First-principles data

In experiments on ZnTe (F-43m), the volume is 28.08 Å³/atom (diffraction). With PBE, we obtain for hexagonal zinc telluride in P6_3mc, hexagonal a volume per atom of 29.6 Å³ per atom.
With PET-OMat-S (machine-learned potential), we obtain for YScN2 in P4/mmm (-1.5% uniaxial strain along [100]) a volume per atom of 13.1 Å³ per atom.
With PET-OMat-S (machine-learned potential), we obtain for monoclinic Mo1 Si4 Ti3 in Pm, monoclinic a volume per atom of 14.7 Å³ per atom.
Measurements on unstrained O7 Ta1 Y3 (C2221) find a volume of 13.17 Å³/atom (diffraction). Calculations on orthorhombic O7 Ta1 Y3 in Cmcm, orthorhombic (biaxially strained by -1% in the (001) plane) with PBE yield a volume per atom of 13.2 Å³ per atom.
With GFN1-xTB (tight binding), we obtain for monoclinic As4 In5 P1 in Cm, monoclinic (biaxially strained by -4.5% in the (001) plane) a volume per atom of 26.7 Å³ per atom.
Calculations on monoclinic Al1 B2 N3 in Cm, monoclinic with PBE yield a volume per atom of 9.6 Å³ per atom.
With PBE+D3(BJ), we obtain for orthorhombic Ag1 O2 in Cmcm, orthorhombic a volume per atom of 12.0 Å³ per atom.
Calculations on Zn2CuGeO4 in R3m with PBE yield a volume per atom of 12.7 Å³ per atom.